First-principles data

ordered Mg0.5Cd0.5Se [P-4m2] was studied in DFT-HSE06, where its theoretical lowest direct bandgap equals 2.45 eV.

Within DFT-HSE06, Ge2SiSb3 [C2/m] is found to have a theoretical lowest direct bandgap of 0.93 eV.

NiAg2Sr2O2Se2 [I4/mmm] was studied in DFT-HSE06, where its theoretical lowest direct bandgap equals 1.71 eV.

Within DFT-HSE06, CuLaBaS3 [Pnma] is found to have a theoretical lowest direct bandgap of 1.92 eV and a theoretical band gap with SOC of 1.92 eV.

AgIn2AsSe2 [I-4m2] was studied in DFT-HSE06, where its theoretical lowest direct bandgap equals 0.51 eV and its theoretical band gap with SOC equals 0.42 eV.

Within DFT-HSE06, Sr4PtO6 [R-3c] is found to have a theoretical lowest direct bandgap of 3.96 eV.

Fe2Sr2LiN3 [C2/c] was studied in DFT-HSE06, where its theoretical lowest direct bandgap equals 1.63 eV.

Ag2Ga2TeSe3 [C2] was studied in DFT-HSE06, where its theoretical lowest direct bandgap equals 1.32 eV and its theoretical band gap with SOC equals 1.23 eV.

BiSbTe3 [R3m] was studied in HSE06+D3, where its theoretical lowest direct bandgap equals 0.42 eV, its mass density equals 7.55 g/cm³ and its energy above the lowest-energy combination of other phases equals 2 meV/atom.

Within r2SCAN+U, CoTi2O2(PO4)2 [P21/c] is found to have a theoretical lowest direct bandgap of 3.14 eV.

LiSiON [Pca2_1] was studied in DFT-HSE06, where its theoretical lowest direct bandgap equals 7.20 eV.

Fe3Sr2O3Se2 [Pbam] was studied in DFT-HSE06, where its theoretical lowest direct bandgap equals 3.22 eV.

strontium gallate [P6_3] was studied in DFT-HSE06, where its theoretical lowest direct bandgap equals 4.80 eV.

Sm2BaO4 [Pnma] was studied in DFT-HSE06 (remark: 4f levels left out), where its theoretical lowest direct bandgap equals 4.62 eV.

Si2(CN2)N2 [Pba2] was studied in DFT-HSE06, where its theoretical lowest direct bandgap equals 5.95 eV.

beta-selenium dioxide was studied in DFT-HSE06, where its theoretical lowest direct bandgap equals 5.45 eV.

MnBaTeO6 [P-31c] was studied in DFT-HSE06, where its theoretical lowest direct bandgap equals 4.31 eV and its theoretical band gap with SOC equals 4.28 eV.

In2Zn3S6 [R3] was studied in DFT-HSE06, where its theoretical lowest direct bandgap equals 2.60 eV. Measurements on In2Zn3S6 (P3m1) find a band gap of 2.8 eV (optical absorption).

Within DFT-r2SCAN, AlCa3Sb3 [Pnma] is found to have a theoretical lowest direct bandgap of 0.63 eV. As measured, it has a band gap of 0.65 eV.

Within DFT-HSE06, GaInO3 II is found to have a theoretical lowest direct bandgap of 3.55 eV. As measured, GaInO3 (β-Ga2O3 type, C2/m) has a band gap of 3.3 eV (approximate).

Within DFT-HSE06, ScSeBr [Pmmn] is found to have a theoretical lowest direct bandgap of 2.41 eV.

ZnGa2GeN4 [Pmn21] was studied in DFT-HSE06, where its theoretical lowest direct bandgap equals 3.24 eV. Experiment gives ZnGa2GeN4 (alloy, P63mc) a band gap of 3.02 eV.

Within DFT-HSE06, Na5YO4 [Pbca] is found to have a theoretical lowest direct bandgap of 3.88 eV, a mass density of 2.81 g/cm³ and an energy above the lowest-energy combination of other phases of 45 meV/atom.

alpha-calcium fluoride was studied in DFT-r2SCAN, where its theoretical lowest direct bandgap equals 8.29 eV. Experiment gives it a smallest direct gap of 12.1 eV (far-UV reflectance).

aluminum niobate [Cmmm] was studied in DFT-HSE06, where its theoretical lowest direct bandgap equals 3.05 eV, its mass density equals 4.97 g/cm³ and its energy above the lowest-energy combination of other phases equals 89 meV/atom.

Ga2InN3 [Cmc2_1] was studied in DFT-HSE06, where its theoretical lowest direct bandgap equals 2.16 eV.

ordered Cd0.75Zn0.25Se [P-43m] was studied in DFT-HSE06, where its theoretical lowest direct bandgap equals 1.63 eV, its theoretical band gap with SOC equals 1.49 eV, its mass density equals 5.43 g/cm³ and its energy above the lowest-energy combination of other phases equals 9 meV/atom.

Within DFT-HSE06, Zn2GeSiN4 [Pmn2_1] is found to have a theoretical lowest direct bandgap of 3.52 eV, a theoretical band gap with SOC of 3.49 eV, a mass density of 5.53 g/cm³ and an energy above the lowest-energy combination of other phases of 41 meV/atom.

Within DFT-HSE06, MgCa2Li4Ge2N6 [C2/m] is found to have a theoretical lowest direct bandgap of 4.16 eV.

RuAsTe [P2_1/c] was studied in DFT-HSE06, where its theoretical lowest direct bandgap equals 1.85 eV.

BaCdO2 [Pnma] was studied in DFT-HSE06, where its theoretical lowest direct bandgap equals 2.40 eV.

Within DFT-HSE06, IrSr3O6 [P2_1/c] is found to have a theoretical lowest direct bandgap of 2.09 eV and a theoretical band gap with SOC of 1.84 eV.